Calculated properties

beta-cristobalite silicon dioxide in #122 / PET-OMAD-S (machine-learned potential) / atomic volume 15.2 Å3/atom; vs experiment: SiO2 (P3221): volume 13.03 Å³/atom (diffraction)
Li (metallic lithium) in #229, under 1 GPa / r2SCAN meta-GGA / mean density of states in a window of roughly ±0.2 eV centred on E_F 0.430 states/eV per atom / Fermi-surface average of v_F 9.281 10⁵ m/s
hcp Sc in P63/mmc / r2SCAN meta-GGA / mean density of states in a window of roughly ±0.2 eV centred on E_F 1.945 states/eV per atom / Fermi-surface average of v_F 2.341 10⁵ m/s
NbC (niobium(IV) carbide) in #187 / MACE-MPA-0 (machine-learned potential) / atomic volume 11.8 Å3/atom; vs experiment: NbC (Fm-3m): volume 11.16 Å³/atom (diffraction)
intermetallic IrCu in #123 / DFT-LDA / mean density of states in a window of roughly ±0.2 eV centred on E_F 1.446 states/eV per atom / Fermi-surface average of v_F 3.558 10⁵ m/s
Ti2CS in #194, under biaxial strain of -1% in the (0001) plane / PW91 / mean density of states in a window of roughly ±0.2 eV centred on E_F 0.251 states/eV per atom / ΔE vs. the undeformed cell 2.958 meV per atom / mean biaxial stress (tension positive) -3.809 GPa
Mg3ZnO4 (magnesium zinc oxide) in #123, under biaxial strain of -0.8% in the (001) plane / DFT (PBEsol) / elastic tensor component C33 274.9 GPa / elastic tensor component C44 125.4 GPa / ΔE vs. the undeformed cell 1.373 meV per atom / mean biaxial stress (tension positive) -2.569 GPa / Poisson's ratio (Voigt–Reuss–Hill average) 0.232 / v_L (polycrystal) 8.481 km/s
w-boron nitride, under +1.5% shear between [1-100] and [0001] / PW91 / calculated band gap 5.27 eV; vs experiment: unstrained BN (hexagonal layered, P63/mmc): band gap 6.08 eV (two-photon excitation spectroscopy)